cubic PtPdCu₂ (space group #225), (1 1 0) slab, thickness t = 6.3 Å / LDA / calculated band gap 0.00 eV
tetragonal Nb₂MoGa₂ (space group #127) / HSE06 / calculated band gap 0.00 eV
NiAs-type palladium monotelluride, (101̄0) slab, thickness t = 7.2 Å / SOGGA / calculated band gap 0.00 eV; vs experiment: bulk PdTe (P63/mmc): band gap = 0 eV (a metal, no gap)
tetragonal ordered Mg₁.₅Zn₀.₅In (space group #123) / WC / calculated band gap 0.00 eV
trigonal ScZr₂N₃ (space group #164), (101̄0) slab, thickness t = 8.3 Å / HSE06 / calculated band gap 0.00 eV
tetragonal MgMo₂Si₂ (space group #127) / PBEsol / calculated band gap 0.00 eV
tetragonal GdFe₂B₂ (space group #139), (1 0 1) slab, thickness t = 10.0 Å / HSEsol / calculated band gap 0.00 eV
tetragonal Mg₂TeSO₈ (space group #115) / SCAN0 / calculated band gap 6.23 eV
orthorhombic Zr₂IrCo (space group #63) / HSE06 / calculated band gap 0.00 eV
cubic MgPd₂Sb (space group #225) / HSE06 / calculated band gap 0.00 eV
tetragonal CaLaYAg (space group #99), (1 1 0) slab, thickness t = 12.8 Å / HSE06 / calculated band gap 0.00 eV
monoclinic HfTaSe₂Te₂ (space group #12) / r2SCAN+D3(BJ) / calculated band gap 0.00 eV
orthorhombic K₂CuNbSe₄ (space group #70), (1 0 0) slab, thickness t = 5.7 Å / HISS / calculated band gap 1.45 eV
rhombohedral PbSnSe₂ (space group #166) / r2SCAN (remark: doubtful: the gap is so narrow that the bands may be crossed or inverted) / calculated band gap 0.07 eV
orthorhombic Ca₂Ag (space group #62) / r2SCAN / calculated band gap 0.00 eV
cubic carbon (space group #227) / SCC-DFTB+LJ (tight binding) / calculated band gap 6.79 eV; vs experiment: band gap = 5.33 eV (diamond, indirect)